First-principles data

cubic Al (Fm-3m), (5 -1 1) face, miscut from (100), without reconstruction by r2SCAN+rVV10 on rescaled PBEsol geometries (remark: not checked against measurements) -> vacuum work function 4.33 eV
MoSi2, (4 3 -1) surface, C11b structure, unreconstructed, vicinal to (110), lowest-energy edge termination in PBEsol at midway chemical potentials, whose least coordinated atom is Si with 5 neighbours, stoichiometric by r2SCAN+rVV10 on rescaled PBEsol geometries (remark: not checked against measurements) -> vacuum work function 4.30 eV
Mo (Im-3m), (110) surface by rev-vdW-DF2 (remark: not checked against measurements) -> vacuum work function 4.79 eV; vs lab value: work function = 4.95 eV ((110) face)
cubic RuAl (100) (Pm-3m), outer planes as cut: Ru/Al/Ru/Al at depths of 0.0/1.5/3.0/4.5 Å by RPBE//rev-vdW-DF2 (remark: not checked against measurements) -> vacuum work function 4.08 eV